Measurements on unstrained GeMgN2 (Pna21) find a density of 4.41 g/cm³ (X-ray density, X-ray powder diffraction). At the GGA-PBEsol level, GeMgN2 [P3m1, no. 156] (+0.5% (0001) biaxial strain) shows a lattice parameter a of 3.225 Å, a unit-cell parameter c of 5.356 Å, a crystallographic density Dx of 4.300 g/cm³, a mean nearest-neighbor separation of 1.879 Å, a longest center-to-vertex distance in the N coordination polyhedron of 2.148 Å and a lattice strain Δd/d0 of the (0001) planes of -0.242 %.
At the rSCAN level, BaGe2Zr [Pmn2_1, no. 31] shows a near-Fermi-level density of states (DOS, window half-width ≈ 0.2 eV) of 0.536 states/eV per atom.
According to GGA-PBE, Ba2ZrTiO6 [Pmm2] (+2.25% shear strain between [001] and [100]) (remark: doubtful: the cells may differ in a second way, such as a distortion that only some of them made, so their differences needn't come from the stated change) has a hole effective mass (harmonic mean over directions) of 1.311 m0, a total energy per atom referenced to zero strain of -4.320 meV/atom and a shearing stress of 1.350 GPa.
In experiments on MoS2 (P63/mmc) at ambient pressure, a = 3.162 Å (synchrotron powder XRD). In experiments on MoS2 (hexagonal, molybdenite, P63/mmc) at ambient pressure, the density is 5.06 g/cm³ (288 K). According to rev-vdW-DF2, 2H-MoS2 [P63/mmc] (at 1 GPa) has a lattice parameter a of 3.158 Å, a unit-cell parameter c of 12.14 Å, a crystallographic density Dx of 5.069 g/cm³, a mean nearest-neighbor separation of 2.406 Å and an average distance from the S site to its 3 nearest neighbors of 2.406 Å.
According to r²SCAN, CaCu2O2 [I4_1/amd, no. 141] (under uniaxial strain of -1.6% in the [110] direction) has a total energy per atom referenced to zero strain of 0.813 meV/atom and a σ (uniaxial, tension positive) of -1.057 GPa.
At the BLYP level, B3P4Sb [R3m, no. 160] (3 GPa) shows a volume of 15.7 Å3/atom.
According to GGA-PBE, Ta4GeC3 [P-43m] (remark: doubtful: it includes the strain energy of another functional's geometry) has a ΔHf of 0.12 eV/atom.
At the GGA-PBE level, NaPZn [P4/nmm, no. 129] (under uniaxial strain of +3% in the [001] direction) shows a volume of 19.6 Å3/atom.
According to EAM (force field), AlCo2Cu [P4/mmm, no. 123] has a volume of 12.4 Å3/atom.
At the DFT-LDA level, Ag2BKN2 [I4/mmm, no. 139] shows a ΔHf of -0.05 eV/atom.
Measurements on SnO2 (P42/mnm) find a band gap of 3.5 eV (approximate). According to GGA-PBE, rutile SnO2 [P42/mnm] has a calculated bandgap energy of 0.68 eV.
According to r²SCAN, Mg4P2PbSb2 [P4/mmm, no. 123] has a crystallographic density Dx of 4.197 g/cm³, a mean nearest-neighbor separation of 2.679 Å, a lattice parameter a of 4.546 Å, a unit-cell parameter c of 11.68 Å and a mean first-shell distance ⟨R⟩ for the Sb site of 3.028 Å.